[DFT (LDA)] Fe₅Si in P4/mmm: net magnetic moment μ = 1.8 μB/atom
[DFT-PBEsol] Co3Zn4 in R-3m, on the lattice of Ir3Zn4 (remark: doubtful: a control may not isolate what it is meant to, or may not be quite as described): net magnetic moment μ = 0.4 μB/atom
[DFT-r2SCAN] Al₂CoZn in Cmcm: net magnetic moment μ = 0.1 μB/atom
[DFT (LDA)] MnPPd in Pmmn, parallel magnetic moments: net magnetic moment μ = 0.6 μB/atom
[DFT (LDA)] W2Fe3Sb in P63/mmc: net magnetic moment μ = 0.6 μB/atom
[optB88-vdW] Ti2Cu3 in I4/mmm, +0.5% biaxial strain in the (001) plane: net magnetic moment μ = 0.2 μB/atom
[DFT (LDA)] Al₂CoCuRh₂Ti₂ in P-4m2: net magnetic moment μ = 0.1 μB/atom
[WC] LiMnPt₂ in Fm-3m (remark: not the ground state): net magnetic moment μ = 1.0 μB/atom
[AM05] Co₈MoV in P4/m (remark: doubtful): net magnetic moment μ = 0.9 μB/atom
[vdW-DF-C09] LiNiC2O6 in R-3: net magnetic moment μ = 0.1 μB/atom
[r2SCAN+D3(BJ)-ATM] Nb₂S₈VW in Pmm2 (remark: doubtful): net magnetic moment μ = 0.2 μB/atom
[DFT-PBEsol] Co₆PdPt in P4/mmm, uniaxial ε_[110] = +3.6%, ε_⊥ = 0: net magnetic moment μ = 1.4 μB/atom
[SOGGA] FeO₆Pb₂Zn in R3: net magnetic moment μ = 0.4 μB/atom
[DFT-r2SCAN] Heusler AlCo₂Ti: net magnetic moment μ = 0.2 μB/atom; vs experimental value: saturation moment per atom = 0.185 μB
[DFT-r2SCAN] Co₂Fe₅Ni in Cmm2, -1% [100] uniaxial strain: net magnetic moment μ = 2.2 μB/atom
[DFT-r2SCAN] Co3Pt5 in P4/mmm: net magnetic moment μ = 1.0 μB/atom